Ge2SSe3 (C2/m) was studied in rVV10, where its volume equals 23.0 Å³/atom. CsRbZn2P2 (P-3m1) was studied in vdW-DF, where its volume equals 29.0 Å³/atom. silicon carbide (SiC) (Imm2) (-1.5% biaxial strain in the (001) plane) was studied in GFN1-xTB (tight binding), where its volume equals 11.9 Å³/atom. As measured, unstrained SiC (R3m) has a volume of 10.34 Å³/atom (diffraction). CoBiTe (Pmn21) was studied in r2SCAN, where its volume equals 22.3 Å³/atom.